{"compound": "4H-SiC", "system": "at 10 gigapascals", "measured": "SiC (3-layer polytype, F-43m) at ambient pressure: highest zone-centre phonon 795 cm⁻¹ (Raman)", "method": "PBE", "remark": "without LO-TO splitting", "highest optical phonon frequency at Γ [cm^-1]": 937}
{"compound": "CuInO2", "space_group": "R3m", "system": "-1.5% uniaxial strain along [11-20]", "method": "PBE", "density of electronic states g(E) within roughly 0.2 eV on either side of the Fermi level [states/eV per atom]": 0.369, "mean magnitude of the group velocity on the Fermi surface [10⁵ m/s]": 1.660, "E_strained − E_unstrained [meV per atom]": -0.145, "uniaxial tensile stress (negative in compression) [GPa]": -0.291}
{"compound": "Zn2SSe", "space_group": "R3m", "method": "PBEsol", "average volume per atom [A^3/atom]": 20.8}
{"compound": "CaCr7O12", "space_group": "No. 204", "method": "PBE+U", "unit cell dimension a [Å]": 7.471}
{"compound": "Hf5Nb2N7", "space_group": "No. 12", "method": "PET-OMAD-S (machine-learned potential)", "formation enthalpy [eV atom⁻¹]": -1.73}
{"compound": "ordered NiS0.5Se0.5", "space_group": "No. 166", "method": "vdW-DF", "Debye characteristic temperature from elastic data [K]": 341.4}
{"compound": "Pd3Co3Si2", "space_group": "No. 47", "method": "PBEsol", "density of electronic states g(E) within roughly 0.2 eV on either side of the Fermi level [states/eV per atom]": 0.917, "spin polarization P close to the Fermi level [%]": -74.00, "largest single-site spin moment (m_max) [μB]": 1.451}
{"compound": "ordered InSe0.5S0.5", "space_group": "No. 187", "method": "PET-OMat-S+D3(BJ) (machine-learned potential)", "B0 [GPa]": 31}
{"compound": "H2NiO2", "space_group": "No. 164", "system": "at 2 gigapascals", "measured": "H2NiO2 (P-3m1) at ambient pressure: highest zone-centre phonon 3634 cm⁻¹ (powder, FTIR spectroscopy)", "method": "rev-vdW-DF2", "remark": "without LO-TO splitting", "highest optical phonon frequency at Γ [cm^-1]": 3591}
{"compound": "ordered Sc0.5In0.5N", "space_group": "No. 123", "method": "PBEsol", "electron effective mass m* [m0]": 0.12}
{"compound": "Mn2Sb", "space_group": "No. 129", "measured": "a = 4.077, c = 6.543 Å (tetragonal Cu2Sb-type, powder, 300 K, XRD Rietveld refinement)", "method": "PBEsol", "remark": "not the ground state; doubtful", "c lattice constant [Å]": 6.240, "nearest-neighbor distance averaged over all atoms [Å]": 2.622}
{"compound": "fcc Rh", "system": "at 2.5 gigapascals", "measured": "Rh (Fm-3m) at ambient pressure: volume 13.75 Å³/atom (diffraction)", "method": "r²SCAN", "average volume per atom [A^3/atom]": 13.8}
{"compound": "ordered Zr0.6Ti0.4N", "space_group": "No. 12", "system": "[001], [010] shear strain component = +4.5%", "method": "r²SCAN", "nearest-neighbor distance averaged over all atoms [Å]": 2.154, "smallest first-neighbour distance of nitrogen [Å]": 2.112, "largest N–ligand distance in the first coordination shell [Å]": 2.354}
{"compound": "Al3P2As", "space_group": "Imm2", "system": "-1% uniaxial strain along [001]", "method": "PBEsol", "unit cell dimension a [Å]": 3.933, "cell length b [Å]": 11.79, "c lattice constant [Å]": 5.480, "crystallographic density Dx [g/cm3]": 2.847, "nearest-neighbor distance averaged over all atoms [Å]": 2.379, "smallest first-neighbour distance of arsenic [Å]": 2.437}
{"compound": "β-NiZn", "space_group": "No. 221", "system": "-3.6% [001] uniaxial strain", "measured": "unstrained NiZn (Pm-3m): volume 12.30 Å³/atom (diffraction)", "method": "r²SCAN", "average volume per atom [A^3/atom]": 11.6}
{"compound": "CeMoSi", "space_group": "No. 129", "method": "PBE", "remark": "doubtful: it includes the strain energy of another functional's geometry", "formation enthalpy [eV atom⁻¹]": -0.38}